Ti7Nb2N9(01-18) surface [R-3m] by r2SCAN meta-GGA → surface energy 2.01 J/m²
Cu17O18(001) surface [P-1] by r2SCAN+U+rVV10 → work function 6.59 eV
C2/c clinoferrosilite (FeSiO3) by r2SCAN+U → volume 11.2 Å³ per atom [experimental value: FeSiO3 (Pbca): volume 10.94 Å³/atom (diffraction)]
Cs2AgNdCl6 [Fm-3m] by r2SCAN+rVV10 (remark: 4f levels left out) → computed band gap 4.15 eV
Ag11Hg6InGe6S24 [P1] by r2SCANh → computed band gap with spin-orbit coupling 1.40 eV, density 5.50 g/cm³, energy above competing phases 30 meV/atom
Sr3Al2N4 [Pnna] by an estimate of Ce³⁺'s light (PBEsol ΔSCF and a learned potential's force constants) → estimated Stokes shift of Ce³⁺ 0.20 eV, estimated width of each of Ce³⁺'s two emission bands at 300 K 183 meV
NaMg2InTe4 [Pmn2_1] by derived from HSE06, and from the study of doping limits (r2SCAN+rVV10, against HSE06's band edges) → span between the two doping limits 0.87 eV
NaCuTe [I41md], (110) surface by the study of adsorption in HSE06 (starting from r2SCAN's structures) → adsorption energy of CO by HSE06 -0.51 eV
CaB2O4(I) by DFT (PBEsol) → volume 10.9 Å³ per atom [experimental value: volume 10.98 Å³/atom (diffraction)]
Tl2MoO6 [C2/c] by r2SCAN meta-GGA → electronic permittivity by r2SCAN 6.20
NaWO3 [P-1] by r2SCAN meta-GGA → volume 11.7 Å³ per atom [experimental value: NaWO3 (Pm-3m): volume 11.50 Å³/atom (diffraction)]
ZnGe2I6 [P-3m1] by r2SCAN meta-GGA → density 4.94 g/cm³, energy above competing phases 50 meV/atom, cohesive energy 2.25 eV/atom